DFT results

When Sc3ZnGa2 [P4/mmm] is calculated with PET-OMat-S (machine-learned potential), the formation energy is -0.53 eV/atom. When Ca2AuGa3 [Cm] ([001] axis strained uniaxially by -0.8%) is calculated with DFT (r2SCAN) (remark: without LO-TO splitting), the highest zone-center phonon frequency is 217 cm-1. When Nb4Co5Ir3 [P2/m] is calculated with PET-OMat-S (machine-learned potential) (remark: doubtful: the cell and its end members may not have kept one structure), the energy of mixing from NbCo2 and NbIr2 in the Fd-3m structure is -68.78 meV/atom. We ran hybrid DFT (HSE06) on SnPb2O4 [P1] (+4.5% (001) biaxial strain) and found that its computed smallest direct gap is 2.750 eV. When ordered InP0.5Sb0.5 [P3m1] is calculated with PET-MAD-S 1.6 (machine-learned potential), the elastic constant C44 is 20.34 GPa, the Poisson's ratio (Hill average) is 0.300, the Vickers hardness (empirical estimate) is 3.637 GPa, the longitudinal speed of sound in a polycrystal is 3.996 km/s, the transverse speed of sound in a polycrystal is 2.137 km/s and the elastic Debye temperature is 228.4 K. When Zn4S2SeTe [I-4] is calculated with PET-MAD-S 1.6 (machine-learned potential), the volume is 22.4 Å³/atom. When Sr2Li2CoO2S2 [I4/mmm] ([001] axis strained uniaxially by +1.5%) is calculated with MACE-MPA-0 (machine-learned potential) (remark: doubtful: it relaxed to a cell whose proportions differ from the given one's by over 8%; without LO-TO splitting), the highest zone-center phonon frequency is 484 cm-1. We ran DFT (PBEsol) on BaSrNF [R3m] (remark: without LO-TO splitting) and found that its highest zone-center phonon frequency is 436 cm-1. We ran hybrid DFT (HSE06) on ZrSi2C3 [Imm2] and found that its computed smallest direct gap is 1.114 eV. We ran DFT-LDA on ScRhAu2 [P4/mmm] ([110] axis strained uniaxially by -3%) and found that its volume is 15.6 Å³/atom. As measured, unstrained ZnGeAs2 (chalcopyrite, I-42d) has a band gap of 1.15 eV (300 K). We ran WC on ZnGeAs2 [I-42d] (on the lattice of ZnGeP2) and found that its computed band gap is 0.75 eV. We ran DFT (r2SCAN) on Hg2Mg3S3Te2 [R3m] and found that its volume is 27.8 Å³/atom. We ran DFT (r2SCAN) on In2GaAlAs4 [P-4m2] (remark: without LO-TO splitting) and found that its highest zone-center phonon frequency is 359 cm-1. We ran DFT-LDA on Ta3RuCd2 [P4/mmm] and found that its volume is 17.1 Å³/atom. When YAlO3 perovskite (-0.8% (001) biaxial strain) is calculated with PET-MAD-S 1.6 (machine-learned potential), the energy relative to the unstrained cell is 1.543 meV/atom and the mean in-plane stress, positive in tension is -3.073 GPa. When Zr2CSb [R-3m] is calculated with WC (remark: doubtful: it includes the strain energy of another functional's geometry), the formation energy is -0.83 eV/atom. When Li2CdSiSe2Te2 [Fmm2] is calculated with DFT (PBEsol) (remark: doubtful), the mean electronic relative permittivity is 6.761 and the long-wavelength refractive index (mean over directions) is 2.600. We ran r2SCAN+D3(BJ) on SiP [R3m] ([1-100] axis strained uniaxially by +2%) and found that its energy relative to the unstrained cell is 4.461 meV/atom and its uniaxial stress, positive in tension is 3.539 GPa. We ran hybrid DFT (HSE06) on BaPtBiO6 [P312] and found that its density of states within about 0.2 eV of the Fermi level is 0.747 states/eV per atom. When Zr5Ru3 [P4/mmm] (-0.75% uniaxial strain along [110]) is calculated with DFT (r2SCAN), the lowest optical phonon at the zone centre (negative if imaginary) is 61.05 cm⁻¹. As measured, MnAl (τ, P4/mmm) has an ordered moment of 1.94 μB (for Mn). We ran DFT (PBEsol) on MnAl [P4/mmm] and found that its density of states within about 0.2 eV of the Fermi level is 0.996 states/eV per atom, its mean Fermi velocity is 2.691 10⁵ m/s, its spin polarisation near the Fermi level is -81.92 % and its largest spin moment on one atom is 1.821 μB. We ran DFT-LDA on InAl4As4Sb [Imm2] and found that its volume is 24.5 Å³/atom. When 33R-SiC (-0.5% (11-20) biaxial strain) is calculated with DFT (r2SCAN), the energy relative to the unstrained cell is 0.935 meV/atom and the mean in-plane stress, positive in tension is -2.921 GPa. We ran rVV10 on Hf3ZrS5Te3 [P3m1] and found that its elastic constant C33 is 41.39 GPa, its elastic constant C44 is 9.90 GPa and its Poisson's ratio (Hill average) is 0.246. When LaZnPO [R-3m] (-3% uniaxial strain along [11-20]) is calculated with DFT (PBEsol) (remark: without LO-TO splitting), the highest zone-center phonon frequency is 407 cm-1. We ran DFT (r2SCAN) on L12 TiCo3 [Pm-3m] (+1.5% biaxial strain in the (001) plane, other dimensions held) (remark: doubtful) and found that its density of states within about 0.2 eV of the Fermi level is 0.821 states/eV per atom, its mean Fermi velocity is 2.756 10⁵ m/s, its spin polarisation near the Fermi level is -93.20 %, its largest spin moment on one atom is 1.384 μB, its energy relative to the unstrained cell is 6.365 meV/atom and its mean in-plane stress, positive in tension is 5.642 GPa. We ran MACE-MPA-0 (machine-learned potential) on Mn6GaSn2Si3 [Cmmm] (16 GPa) (remark: doubtful: it relaxed to a cell whose proportions differ from the given one's by over 8%) and found that its lowest optical phonon at the zone centre (negative if imaginary) is 111.6 cm⁻¹. We ran r2SCAN+D4 on Cd6S4SeTe [P3m1] (remark: doubtful: the gap is so narrow that the bands may be inverted) and found that its hole mass (harmonic mean over directions) is 0.283 m_e. We ran hybrid DFT (HSE06) on Ba2Sr2ZnCd [Amm2] and found that its density of states within about 0.4 eV of the Fermi level is 0.835 states/eV per atom, its shear modulus (Hill average) is 11.02 GPa, its Young's modulus (Hill average) is 26.70 GPa, its highest zone-centre vibration of the computed cell is 102.9 cm⁻¹, its energy of mixing from Ba4ZnCd and Sr4ZnCd in the Cmmm structure is -0.568 meV/atom and its Poisson's ratio (Hill average) is 0.211. In experiments on PtTe2 (P-3m1), the volume is 24.43 Å³/atom (diffraction). We ran DFT-LDA on PtTe2 [Fd-3m] and found that its volume is 27.5 Å³/atom. When Ti4NiCu [P4/mmm] is calculated with DFT-LDA, the formation energy is -0.23 eV/atom. We ran DFT (r2SCAN) on TiGa [P4/mmm] (at the lattice parameters of TiAl) (remark: doubtful) and found that its density of states within about 0.2 eV of the Fermi level is 0.748 states/eV per atom.